## Sn2S3Te (space group P3m1, trigonal)
PBE+D3(BJ) results
lattice parameter a: 3.743 angstrom
length of lattice vector c: 12.08 angstrom

## MnTe2 (manganese telluride) (space group Pa-3, cubic)
PBEsol results
lattice parameter a: 6.276 angstrom
theoretical density: 8.333 g/cm3
mean NN distance: 2.587 angstrom
minimum interatomic distance: 2.587 angstrom

## TiSn2Se6 (space group P-3m1), Ga substituting for Sn, 1 in 8
PBE+D3(BJ) results
lattice parameter a: 3.725 angstrom
length of lattice vector c: 17.54 angstrom
⟨d⟩ from the doped site to its 6 NNs: 2.611 angstrom
relative change in volume per atom: -2.486 %

## KYOS (space group Pmm2)
PBEsol results
lattice parameter a: 3.726 angstrom
lattice parameter b: 4.285 angstrom
length of lattice vector c: 6.558 angstrom

## In2GaAlO4 (indium gallium aluminum oxide) (space group P-3m1, trigonal)
PBEsol results
lattice parameter a: 2.946 angstrom
length of lattice vector c: 12.98 angstrom

## SnGe (tin germanide) (space group Imm2, orthorhombic)
r2SCAN results
lattice parameter a: 4.324 angstrom
lattice parameter b: 4.338 angstrom
length of lattice vector c: 30.78 angstrom

## RuAl2 (space group P4/mmm)
PBEsol results
lattice parameter a: 4.182 angstrom
length of lattice vector c: 2.840 angstrom

## rock salt CdS (space group Fm-3m, cubic), Zn(Cd), 1 in 16
PBEsol results
lattice parameter a: 5.393 angstrom
⟨d⟩ from the doped site to its 6 NNs: 2.625 angstrom
relative change in volume per atom: -0.659 %

## wurtzite GaN
PBEsol results
lattice parameter a: 3.183 angstrom
length of lattice vector c: 5.185 angstrom
theoretical density: 6.113 g/cm3
mean NN distance: 1.946 angstrom
Ga–neighbour distance averaged over the 4 closest atoms: 1.948 angstrom
observed: a = 3.189, c = 5.186 Å (wurtzite, quoted experimental value), density = 6.1 g/cm³ (298 K)

## YAl2In2N5 (space group R3m)
LDA results
lattice parameter a: 3.147 angstrom
length of lattice vector c: 38.41 angstrom

## Au-Cu compound AuCu (space group Pmmn, orthorhombic)
PBEsol results
remark: doubtful
lattice parameter a: 2.822 angstrom
length of lattice vector c: 5.784 angstrom

## Hf-Al compound HfAl3 (space group C2/m, monoclinic), Ga(Al) (site 1 of 3), 1 in 24
PBEsol results
lattice parameter a: 5.600 angstrom
lattice parameter b: 5.602 angstrom
length of lattice vector c: 8.997 angstrom
⟨d⟩ from the doped site to its 12 NNs: 2.878 angstrom
relative change in volume per atom: -0.089 %

## In3Ga3As5Sb (space group Pm), Si substituting for Ga (site 2 of 3), 1 in 6
PBE results
lattice parameter a: 7.436 angstrom
lattice parameter b: 4.292 angstrom
length of lattice vector c: 10.44 angstrom
⟨d⟩ from the doped site to its 4 NNs: 2.478 angstrom
relative change in volume per atom: 0.234 %

## PaC2 (protactinium carbide), film with its surfaces parallel to the (001) planes, about 9 Å thick
PBEsol results
lattice parameter a: 3.573 angstrom
mean NN distance: 1.676 angstrom
distance between the outermost atomic planes: 7.369 angstrom

## MoW3S5Se3 (space group P3m1, trigonal), As(Se) (site 1 of 3), 1 in 9
PBE+D3(BJ) results
lattice parameter a: 3.204 angstrom
length of lattice vector c: 24.45 angstrom
⟨d⟩ from the doped site to its 3 NNs: 2.544 angstrom
relative change in volume per atom: -0.739 %

## Cu, film with its surfaces parallel to the (111) planes, about 8 Å thick
PBE results
lattice parameter a: 2.568 angstrom
mean NN distance: 2.547 angstrom
distance between the outermost atomic planes: 6.216 angstrom

## CsCl-type AlIr
PBEsol results
lattice parameter a: 2.991 angstrom
observed: a = 2.987 Å

## Ta3CN2 (space group R32), B substituting for N, 1 in 8
PBE results
lattice parameter a: 5.205 angstrom
length of lattice vector c: 8.667 angstrom
⟨d⟩ from the doped site to its 6 NNs: 2.267 angstrom
relative change in volume per atom: 1.457 %

## Ta2MoReS8 (tantalum molybdenum rhenium sulfide) (space group Cm, monoclinic)
PBE+D3(BJ) results
lattice parameter a: 12.04 angstrom
lattice parameter b: 3.221 angstrom
length of lattice vector c: 11.12 angstrom
theoretical density: 7.025 g/cm3
mean NN distance: 2.412 angstrom
β (conventional cell): 98.98 degrees

## NbVCN (space group R3m, rhombohedral), Sb(V), 25% Sb
PBE results
lattice parameter a: 3.107 angstrom
length of lattice vector c: 15.46 angstrom
⟨d⟩ from the doped site to its 6 NNs: 2.221 angstrom
relative change in volume per atom: 7.018 %

## SnGeO2 (space group P4/nmm, tetragonal), N(O) (next to 4 Ge), 1 in 16
rVV10 results
lattice parameter a: 3.756 angstrom
length of lattice vector c: 9.446 angstrom
⟨d⟩ from the doped site to its 4 NNs: 2.053 angstrom
relative change in volume per atom: -0.989 %

## moganite (SiO2), N(O) (site 2 of 3), 8.33% N
PBEsol results
lattice parameter a: 13.90 angstrom
lattice parameter b: 4.948 angstrom
length of lattice vector c: 8.793 angstrom
⟨d⟩ from the doped site to its 2 NNs: 1.707 angstrom
relative change in volume per atom: 0.533 %

## Ta2W3N5 (tantalum tungsten nitride) (space group P-6m2, hexagonal), Nb(W) (site 2 of 2), 1 in 12
PBE results
lattice parameter a: 2.914 angstrom
length of lattice vector c: 14.45 angstrom
⟨d⟩ from the doped site to its 6 NNs: 2.248 angstrom
relative change in volume per atom: 0.209 %

## ReSTe (space group F-43m, cubic), As(S), 25% As
PBEsol results
lattice parameter a: 10.05 angstrom
⟨d⟩ from the doped site to its 3 NNs: 2.484 angstrom
relative change in volume per atom: 0.276 %